Simulation summary

Task: estimate the DFT-r2SCAN result for L12 Ag3In.
Answer: atomic volume 18.4 Å3/atom
In the lab, it shows a volume of 17.79 Å³/atom (diffraction).

Q: What does DFT-r2SCAN give for CsNa2PSe4 (#121)?
A: The atomic volume is 31.2 Å3/atom.

Task: estimate the DFT-r2SCAN result for Ge2Se3 (#15) (remark: doubtful: it relaxed to a cell whose proportions differ from the given one's by over 8%).
Answer: atomic volume 26.1 Å3/atom

Task: estimate the DFT-r2SCAN result for TaPd6Sb (#123).
Answer: atomic volume 15.8 Å3/atom

Task: estimate the DFT-PBEsol result for LaNiGe (#194).
Answer: atomic volume 20.5 Å3/atom

Task: estimate the DFT-r2SCAN result for ordered Cd0.25Zn0.75Se0.75Te0.25 (#46).
Answer: atomic volume 25.6 Å3/atom

Task: estimate the DFT-r2SCAN result for ordered ScZr0.5Ti0.5Co2 (#123) (under biaxial strain of +1.2% in the (100) plane) (remark: doubtful).
Answer: atomic volume 15.4 Å3/atom

Q: What does DFT-PBEsol give for V4Ni (#69) (P = 12 GPa)?
A: The atomic volume is 11.7 Å3/atom.

Task: estimate the BLYP result for B2 CoGa (+1.2% strain applied along the [001] axis).
Answer: atomic volume 12.5 Å3/atom
In experiments on unstrained CoGa (Pm-3m), the volume is 11.92 Å³/atom (diffraction).

Q: What does PET-OMat-S (machine-learned potential) give for Zr4CoPt3Ge4 (#6)?
A: The atomic volume is 17.0 Å3/atom.

Q: What does MACE-MPA-0 (machine-learned potential) give for CuMoO4-III (#2)?
A: The atomic volume is 11.7 Å3/atom.
Experiment gives it a volume of 11.13 Å³/atom (diffraction).

Task: estimate the DFT-r2SCAN result for CdPb2ZnO4 (Imm2) (at 2.5 GPa).
Answer: atomic volume 17.0 Å3/atom

Task: estimate the DFT-PBEsol result for BaSrZnP2 (#36).
Answer: atomic volume 25.9 Å3/atom

Q: What does DFT-r2SCAN give for ScPt2Cd (#123) (P = 10 GPa)?
A: The atomic volume is 16.4 Å3/atom.

Q: What does DFT-HSE06 give for Cs2CaPbBr6 (Fm-3m)?
A: The atomic volume is 40.3 Å3/atom.

Task: estimate the r²SCAN+rVV10 result for 1T-TaS2.
Answer: atomic volume 19.5 Å3/atom
In the lab, TaS2 (Fmm2) shows a volume of 35.06 Å³/atom (diffraction).